Calculated properties

V₂O₅·3H₂O [C2, no. 5], (001) face
functional: r2SCAN+rVV10
VBM depth below vacuum (semi-local functional): 8.94 eV
E_vac − E_CBM (semilocal DFT): 6.87 eV

TaWC₂ [R3̄m, no. 166]
functional: DFT-r2SCAN
formation energy from the elements: -0.20 eV atom⁻¹

CsLa₇Al₄Si₄As₂Te₂ [R3̄m, no. 166]
functional: r2SCAN+rVV10
average volume per atom: 27.5 Å3/atom

X2-Y₂SiO₅
functional: DFT-HSE06
calculated Eg: 6.51 eV
experiment: optical gap = 6.69 eV (8 K)

Cs2Sc15In14Te31 [R3]
functional: r2SCAN+rVV10
density ρ: 5.63 g/cm³
energy above the convex hull of competing phases: 55 meV per atom
atomisation energy per atom: 3.91 eV atom⁻¹
density of states at the Fermi level: 0.03 per eV per atom

La₂FeIr₂ [Cmce, no. 64]
functional: DFT-r2SCAN
formation energy from the elements: -0.60 eV atom⁻¹

TaNb₂N₃ [P6̄m2, no. 187]
functional: DFT-r2SCAN
average volume per atom: 10.8 Å3/atom

WSi₂O₇ [Pmma, no. 51]
functional: DFT-HSE06
calculated Eg: 4.52 eV